DFT results

- WReS4 in P-6m2, at 3 GPa: r2SCAN+rVV10 density of states within about 0.2 eV of the Fermi level 0.406 states/eV per atom, spin polarisation near the Fermi level 39.72 %, largest spin moment on one atom 0.639 μB
- orthorhombic LaAlO3 in Imma, no. 74: PBEsol longest distance from O to its first shell of neighbours 1.899 Å
- orthorhombic Cr2OSeI2 in Pmm2, no. 25: optB88-vdW magnetic moment 1.00 μB/atom
- cubic K2AgGaCl6 in Fm-3m, no. 225, (111) in-plane biaxial strain of -1%: PBEsol calculated band gap 0.61 eV
- AgScO2 in P3m1: PBE (remark: doubtful: the cell is unstable against strain in DFT) shear modulus (Hill average) 14.80 GPa, Young's modulus (Hill average) 41.93 GPa, elastic constant C11 121.6 GPa, elastic constant C12 81.68 GPa, elastic constant C13 58.40 GPa, elastic constant C33 119.5 GPa
- monoclinic WCr3O8 in Pm, no. 6, (001) in-plane biaxial strain of -1.5%: PBE (remark: doubtful: the k-mesh, or the interpolation on it, may be too coarse) magnetic moment 0.62 μB/atom
- orthorhombic In4TeSe2S in Fmm2, no. 42: LAK (remark: doubtful: it includes the strain energy of another functional's geometry) formation energy -0.57 eV/atom
- Pb2TiSnO6 in Amm2, +1.2% shear strain between [010] and [001]: TPSS (remark: doubtful: the cells may differ in a second way, such as a distortion that only some of them made, so their differences needn't come from the stated change) hole mass (harmonic mean over directions) 0.756 m_e
- trigonal SnSSe in P3m1, no. 156: PBE+D3(BJ) volume 23.9 Å³/atom
- trigonal RuSe2 in P-3m1, no. 164: PBE+D3(BJ) bulk modulus 70 GPa
- hexagonal La2O3 in P-3m1, +1.6% biaxial strain in the (0001) plane: r2SCAN strain normal to the (0001) plane -2.062 %
- monoclinic MgH4ZnO4 in P2/m, no. 10, (100) in-plane biaxial strain of -2.4%: revPBE+D3(BJ) calculated smallest direct gap 3.553 eV
- Ag2WO4 in Fd-3m, on the lattice of Na2WO4: PBEsol (remark: without LO-TO splitting) highest zone-center phonon 889 cm-1 [measured: unstrained Ag2WO4 (Fd-3m): highest zone-centre phonon 912 cm⁻¹ (powder, micro-Raman)]
- rhombohedral HfVO4 in R-3m, no. 166: vdW-DF magnetic moment 0.17 μB/atom
- cubic BaSrZrTiO6 in F-43m, no. 216: HSE06 calculated smallest direct gap 3.888 eV
- trigonal InGaNAs in P3m1, no. 156: LDA formation energy -0.19 eV/atom
- W3GeSi5 in Fmm2, -1% uniaxial strain along [001]: MACE-MPA-0 (machine-learned potential) energy relative to the unstrained cell 2.390 meV/atom, uniaxial stress, positive in tension -5.580 GPa
- perovskite CsCdF3, (001) in-plane biaxial strain of +1%: SevenNet-0 (machine-learned potential) volume 19.3 Å³/atom
- Sc7InN8 in P2/m, -2.4% uniaxial strain along [001]: PET-OMAD-S (machine-learned potential) volume 11.2 Å³/atom
- α-quartz SiO2: PBE (remark: without LO-TO splitting) highest zone-center phonon 1137 cm-1 [measured: highest zone-centre phonon 1157 cm⁻¹ (1.5 K, infrared reflectivity fit)]
- rock-salt TaC in Fm-3m: r2SCAN formation energy -0.74 eV/atom [measured: formation enthalpy -34.1 kcal/mol (298.15 K)]
- tetragonal Re2MoO9 in P4/mmm, no. 123, ε = -3% along [110], all other strain components zero: PBE (remark: doubtful) energy relative to the unstrained cell 16.38 meV/atom
- Hf2TaNbC4 in C2/m, -1% biaxial strain in the (001) plane: BLYP density of states within about 0.2 eV of the Fermi level 0.297 states/eV per atom
- tetragonal SrCoCO2 in P4/mmm, no. 123: PET-OMat-S (machine-learned potential) bulk modulus 125 GPa